Simulation summary

TaNb3BiN3 in Cm was studied in DFT (r2SCAN), where its ρ$_{calc}$ equals 9.757 g/cc, its average nearest-neighbor distance equals 2.255 Å, its unit-cell parameter a equals 10.55 Å, its length of lattice vector b equals 2.956 Å, its unit cell dimension c equals 8.434 Å and its β (conventional cell) equals 113.1 degrees.
Within DFT (PBEsol), Sr$_{5}$Ba$_{3}$Ge$_{16}$ in Pm is found to have a ρ$_{calc}$ of 5.111 g/cc, an average nearest-neighbor distance of 2.795 Å, a unit-cell parameter a of 8.930 Å, a length of lattice vector b of 6.585 Å, a unit cell dimension c of 11.12 Å and a β (conventional cell) of 90.19 degrees.
ZnPbO$_{2}$ in Pnma (pressurized to 8 GPa) was studied in hybrid DFT (HSE06), where its ρ$_{calc}$ equals 9.151 g/cc, its average nearest-neighbor distance equals 2.019 Å and its mean Pb-site bond distance (CN = 7) equals 2.743 Å.
Al$_{4}$HgSb$_{4}$S in R3m was studied in hybrid DFT (HSE06), where its ρ$_{calc}$ equals 4.788 g/cc, its average nearest-neighbor distance equals 2.586 Å, its unit-cell parameter a equals 4.345 Å, its unit cell dimension c equals 52.66 Å and its mean Hg-site bond distance (CN = 4) equals 2.705 Å.
InAlAsSb in R3m was studied in DFT (r2SCAN), where its ρ$_{calc}$ equals 4.861 g/cc, its average nearest-neighbor distance equals 2.558 Å, its unit-cell parameter a equals 4.348 Å, its unit cell dimension c equals 21.19 Å and its mean In-site bond distance (CN = 4) equals 2.704 Å.
Cs$_{2}$S$_{2}$O$_{5}$ in P1 was studied in DFT (PBEsol), where its ρ$_{calc}$ equals 3.283 g/cc, its average nearest-neighbor distance equals 1.864 Å, its length of lattice vector b equals 5.580 Å, its unit cell dimension c equals 7.596 Å and its mean bond length at the S site for 2-fold coordination equals 1.500 Å.
Within DFT (r2SCAN), InZn$_{2}$PN$_{4}$ in I$\bar{4}$ is found to have a ρ$_{calc}$ of 5.976 g/cc, an average nearest-neighbor distance of 1.816 Å, a unit-cell parameter a of 4.553 Å, a unit cell dimension c of 8.916 Å and a mean In-site bond distance (CN = 4) of 2.124 Å.
ScHBrI in P6$_{3}$mc was studied in HSE06+D3, where its ρ$_{calc}$ equals 4.785 g/cc, its average nearest-neighbor distance equals 2.492 Å, its unit-cell parameter a equals 3.693 Å, its unit cell dimension c equals 14.85 Å and its mean Sc-site bond distance (CN = 3) equals 2.133 Å.
Within hybrid DFT (HSE06), InNaS$_{2}$ in P3m1 is found to have a ρ$_{calc}$ of 3.617 g/cc, an average nearest-neighbor distance of 2.647 Å, a unit-cell parameter a of 3.859 Å, a unit cell dimension c of 7.190 Å and a mean Na-site bond distance (CN = 4) of 2.746 Å.
SnBaSSe in Pmm2 was studied in hybrid DFT (HSE06), where its ρ$_{calc}$ equals 4.776 g/cc, its average nearest-neighbor distance equals 2.894 Å, its unit-cell parameter a equals 4.338 Å, its length of lattice vector b equals 6.115 Å, its unit cell dimension c equals 4.811 Å and its mean Ba-site bond distance (CN = 6) equals 3.202 Å.
Rh$_{2}$MgO$_{6}$ in P$\bar{3}$1m was studied in DFT (PBEsol), where its ρ$_{calc}$ equals 5.701 g/cc, its average nearest-neighbor distance equals 1.957 Å, its unit-cell parameter a equals 5.025 Å, its unit cell dimension c equals 4.344 Å and its mean Mg-site bond distance (CN = 6) equals 2.096 Å.
As measured, V2CGa (P63/mmc) has a density of 6.39 g/cm³ (theoretical density from lattice parameters) and a = 2.937, c = 12.875 Å (295 K, powder XRD). V$_{2}$CGa in P6$_{3}$/mmc was studied in DFT (r2SCAN), where its ρ$_{calc}$ equals 6.471 g/cc, its average nearest-neighbor distance equals 2.180 Å, its unit-cell parameter a equals 2.917 Å, its unit cell dimension c equals 12.79 Å and its mean Ga-site bond distance (CN = 6) equals 2.692 Å.
GaCoFeTi in F$\bar{4}$3m was studied in DFT (r2SCAN), where its ρ$_{calc}$ equals 8.082 g/cc, its average nearest-neighbor distance equals 2.494 Å, its unit-cell parameter a equals 5.759 Å and its mean Ga-site bond distance (CN = 8) equals 2.494 Å.
SnNiPd$_{2}$ in Fm$\bar{3}$m was studied in DFT (r2SCAN), where its ρ$_{calc}$ equals 10.78 g/cc, its average nearest-neighbor distance equals 2.693 Å, its unit-cell parameter a equals 6.219 Å and its mean Ni-site bond distance (CN = 8) equals 2.693 Å.
V$_{2}$TaS$_{5}$Se in P3m1 was studied in rVV10, where its ρ$_{calc}$ equals 5.059 g/cc, its average nearest-neighbor distance equals 2.439 Å, its unit-cell parameter a equals 3.297 Å, its unit cell dimension c equals 18.20 Å and its mean V-site bond distance (CN = 6) equals 2.430 Å.
Pt$_{3}$PdGe$_{4}$ in Pm was studied in DFT (r2SCAN), where its ρ$_{calc}$ equals 12.46 g/cc, its average nearest-neighbor distance equals 2.485 Å, its unit-cell parameter a equals 5.766 Å, its length of lattice vector b equals 3.681 Å, its unit cell dimension c equals 6.165 Å and its β (conventional cell) equals 90.09 degrees.
Au₂SSnTe₃Zn in Cm, monoclinic was studied in DFT (r2SCAN), where its ρ$_{calc}$ equals 7.096 g/cc, its average nearest-neighbor distance equals 2.536 Å, its unit-cell parameter a equals 8.563 Å, its length of lattice vector b equals 8.746 Å, its unit cell dimension c equals 7.531 Å and its β (conventional cell) equals 124.5 degrees.
Ga3Al2Bi2Sb3 in C2 was studied in DFT (r2SCAN), where its ρ$_{calc}$ equals 5.746 g/cc, its average nearest-neighbor distance equals 2.681 Å, its unit-cell parameter a equals 13.93 Å, its length of lattice vector b equals 6.231 Å, its unit cell dimension c equals 9.848 Å and its β (conventional cell) equals 135.0 degrees.
RhCoLa$_{2}$Si$_{6}$ in Amm2 was studied in DFT (r2SCAN), where its ρ$_{calc}$ equals 5.813 g/cc, its average nearest-neighbor distance equals 2.459 Å, its unit-cell parameter a equals 5.971 Å, its length of lattice vector b equals 5.967 Å, its unit cell dimension c equals 9.751 Å and its mean bond length at the Co site for 5-fold coordination equals 2.275 Å.
Within DFT (r2SCAN), Be$_{4}$Si$_{3}$CN$_{8}$ in C2 is found to have a ρ$_{calc}$ of 3.143 g/cc, an average nearest-neighbor distance of 1.636 Å, a unit-cell parameter a of 8.741 Å, a length of lattice vector b of 6.735 Å, a unit cell dimension c of 5.602 Å and a β (conventional cell) of 128.5 degrees.
Within DFT (r2SCAN), BaCu4As2 in Cmmm is found to have a ρ$_{calc}$ of 6.958 g/cc, an average nearest-neighbor distance of 2.546 Å, a unit-cell parameter a of 4.086 Å, a length of lattice vector b of 15.34 Å, a unit cell dimension c of 4.124 Å and a mean As-site bond distance (CN = 4) of 2.401 Å.
Zr$_{4}$Te$_{3}$Se$_{5}$ in Cm was studied in r2SCAN+D3(BJ), where its ρ$_{calc}$ equals 5.680 g/cc, its average nearest-neighbor distance equals 2.738 Å, its unit-cell parameter a equals 13.37 Å, its length of lattice vector b equals 7.710 Å, its unit cell dimension c equals 6.485 Å and its β (conventional cell) equals 91.52 degrees.
WTa$_{2}$Si$_{6}$ in C222 was studied in DFT (r2SCAN), where its ρ$_{calc}$ equals 9.382 g/cc, its average nearest-neighbor distance equals 2.547 Å, its unit-cell parameter a equals 4.708 Å, its length of lattice vector b equals 8.239 Å, its unit cell dimension c equals 6.518 Å and its mean Ta-site bond distance (CN = 10) equals 2.676 Å.
Within DFT (r2SCAN), InHOS in P2$_{1}$/m is found to have a ρ$_{calc}$ of 4.324 g/cc, an average nearest-neighbor distance of 1.603 Å, a unit-cell parameter a of 6.015 Å, a length of lattice vector b of 3.671 Å, a unit cell dimension c of 6.086 Å and a β (conventional cell) of 110.5 degrees.